First-principles data

r2SCAN run on monoclinic Hf₂Si₂SO₇ (Cm, monoclinic) finished: hole mass (harmonic mean over directions) = 1.520 m_e
BLYP run on tetragonal HfAl₂SrO₆ (I4̄2m, tetragonal) finished: computed band gap = 3.45 eV
PBEsol run on tetragonal Al₂Mo (I4/mmm, tetragonal) (remark: without LO-TO splitting) finished: highest zone-center phonon frequency = 316 cm⁻¹
AM05 run on tetragonal monostrontium ruthenate (I4/mcm, tetragonal), -2.4% strain applied along the [100] axis finished: density of states within about 0.2 eV of the Fermi level = 0.599 states/eV per atom, spin polarisation near the Fermi level = -14.49 %, largest spin moment on one atom = 1.032 μB [experimental value: unstrained SrRuO3 (perovskite, Pnma): ordered moment 1.4 μB (for Ru, neutron diffraction)]
SCAN run on SnPb3C2Ge2 (P3m1) (remark: doubtful: it includes the strain energy of another functional's geometry) finished: formation energy = 0.90 eV per atom
PBE run on MgCdW2O6 (R3) finished: density of states within about 0.2 eV of the Fermi level = 0.557 states/eV per atom
LDA run on trigonal InY₂N₃ (P3̄m1, trigonal) finished: elastic constant C33 = 328.8 GPa, elastic constant C44 = 87.31 GPa, Poisson's ratio (Hill average) = 0.267, longitudinal speed of sound in a polycrystal = 6.786 km/s, transverse speed of sound in a polycrystal = 3.824 km/s, elastic Debye temperature = 534.9 K
PBE run on Ga6AlInP8 (Pm), -1.6% uniaxial strain along [010] finished: volume = 21.3 Å³ per atom
PBE run on orthorhombic ordered Sc₀.₇₅Ga₀.₂₅N (Pmmm, orthorhombic) finished: density = 4.848 g/cm³, mean distance to the nearest neighbour = 2.214 Å, lattice constant a = 3.160 Å, lattice constant b = 4.506 Å, lattice constant c = 6.269 Å, mean distance from the Ga site to its 6 nearest neighbours = 2.217 Å
PET-OMat-S (machine-learned potential) run on tetragonal Pd₅PtFe₂ (P4/mmm, tetragonal) finished: bulk modulus = 154 GPa
r2SCAN run on RbKH2 (P4/mmm) finished: mean electron effective mass = 0.52 electron masses
PBE+U run on rhombohedral IrNiBa₃O₆ (R3̄c, rhombohedral) finished: lattice constant a = 10.15 Å, lattice constant c = 11.53 Å
PBE+U run on monoclinic ordered NiW₀.₇₅Mo₀.₂₅O₄ (C2, monoclinic) finished: formation energy = -1.89 eV per atom
rev-vdW-DF2 run on hexagonal Al₂NP (P6̄m2, hexagonal) (remark: doubtful: the cell is unstable against strain in DFT) finished: elastic constant C11 = 175.8 GPa, elastic constant C12 = 201.1 GPa, elastic constant C13 = 30.22 GPa, elastic constant C33 = 44.57 GPa, elastic constant C44 = 12.41 GPa
r2SCAN run on orthorhombic AgY (Cmcm, orthorhombic), keeping the CaAg lattice finished: computed band gap = 0.00 eV [experimental value: unstrained AgY (B2 (CsCl type), Pm-3m): band gap 0 eV (a metal, no gap)]
GFN1-xTB (tight binding) run on tetragonal ordered InP₀.₅As₀.₅ (P4̄m2, tetragonal) finished: volume = 27.3 Å³ per atom
PBE+U run on K2MnF4 (I4/mmm), +1% biaxial strain in the (001) plane finished: net magnetic moment = 0.00 μB per atom
PET-MAD-S 1.6 (machine-learned potential) run on rhombohedral In₂ScYN₄ (R3̄m, rhombohedral) finished: formation energy = -1.01 eV per atom
PBE run on hexagonal MnTe (manganese monotelluride) (P6₃/mmc, hexagonal), (0001) plane strained biaxially by -1.5%, remaining dimensions unchanged (remark: doubtful: the gap is so narrow that the bands may be crossed or inverted) finished: computed band gap = 0.12 eV [experimental value: MnTe (P63/mmc): band gap 1.3 eV (roughly, an indirect gap, at liquid-helium temperature, on a bulk sample)]
r²SCAN+rVV10 run on ordered Sn₀.₅Ge₀.₅Se, nanosheet finished: ionization potential = 4.94 eV
PET-OMAD-S (machine-learned potential) run on rhombohedral Al₅In₂ (R3̄m, rhombohedral), +2.4% strain applied along the [112̄0] axis finished: energy relative to the unstrained cell = 0.997 meV/atom, uniaxial stress, positive in tension = 0.688 GPa
LDA run on Cd4Hg2SeSTe4 (C2) (remark: doubtful: it includes the strain energy of another functional's geometry) finished: formation energy = -0.31 eV per atom
rev-vdW-DF2 run on MgSnO2 (P4mm) finished: computed band gap = 1.64 eV
PBE run on Nb2CrFe (P4/mmm) finished: density of states within about 0.2 eV of the Fermi level = 0.765 states/eV per atom, mean Fermi velocity = 2.982 10⁵ m/s, spin polarisation near the Fermi level = 10.17 %, largest spin moment on one atom = 0.892 μB